crystal  space group  system  method  remark  result  experiment
Sc2Se3 (scandium(III) selenide)  Fddd  +3% strain along [001], no Poisson relaxation  BEEF-vdW  -  hole mass (harmonic mean over directions) 0.373 m_e; energy relative to the unstrained cell 5.823 meV/atom; uniaxial stress, positive in tension 2.511 GPa  -
Rb2K2ZnBi2  R-3m  -  PET-OMat-S (machine-learned potential)  -  volume 48.8 Å³ per atom  -
Fe2CoNiB4  Cm  -  r2SCAN  doubtful  density 7.218 g/cm³; mean distance to the nearest neighbour 1.953 Å  -
CaV2O6 (calcium metavanadate)  P4/mmm  -  EV93  -  calculated band gap 0.16 eV  -
A15 niobium-germanium  -  biaxially strained by -1.5% in the (111) plane  AM05  doubtful: the cells may differ in a second way, such as a distortion that only some of them made, so their differences needn't come from the stated change  density of states within about 0.2 eV of the Fermi level 1.290 states/eV per atom  -
BaZrN2  P4/nmm  -  PBEsol  -  electron effective mass 0.26 electron masses  -
InBNSb  P3m1  -  PET-OMAD-S (machine-learned potential)  doubtful: it includes the strain energy of another functional's geometry  formation energy 0.25 eV per atom  -
PtPdCuGa  P4mm  -  vdW-DF2  -  density of states within about 0.2 eV of the Fermi level 0.328 states/eV per atom; mean Fermi velocity 7.252 10⁵ m/s  -
B1 zinc oxide  -  +0.75% [001] uniaxial strain  PBEsol  -  energy relative to the unstrained cell 0.141 meV/atom; uniaxial stress, positive in tension 1.036 GPa  -
BiCrCl6  C2  -  optB88-vdW+U  -  largest spin moment on one atom 2.991 μB  -
CSi5  R32  biaxially strained by +0.5% in the (0001) plane  GFN1-xTB (tight binding)  -  energy relative to the unstrained cell 0.609 meV/atom; mean in-plane stress, positive in tension 1.094 GPa  -
low-temperature orthorhombic lanthanum cuprate  -  biaxially strained by +2% in the (001) plane  PET-OMAD-S (machine-learned potential)  doubtful: it relaxed to a cell whose proportions differ from the given one's by over 8%  volume 14.2 Å³ per atom  unstrained La2CuO4 (Cmce): volume = 13.63 Å³/atom (diffraction)
Sr2ZrO2Te2  I4/mmm  -  HSE06  -  onset of strong absorption (10 per μm) 2.600 eV; reflectance at 589 nm 24.16 %; refractive index at 589 nm 2.901; extinction coefficient at 589 nm 0.286; refractive index at 193 nm 2.678; extinction coefficient at 193 nm 1.363  -
Cr4Al3  I4/mmm  biaxially strained by +0.8% in the (001) plane  PBEsol  -  magnetic moment 0.11 μB per atom  -
epsilon-dititanium nitride  P4_2/mnm  -1.5% [001] uniaxial strain  AM05  -  volume 11.9 Å³ per atom  unstrained Ti2N (P42/mnm): volume = 12.37 Å³/atom (diffraction)
Magnéli phase Ti9O17  -  biaxially strained by +1% in the (010) plane  PET-OMat-S (machine-learned potential)  -  energy relative to the unstrained cell 2.166 meV/atom; mean in-plane stress, positive in tension 3.152 GPa  -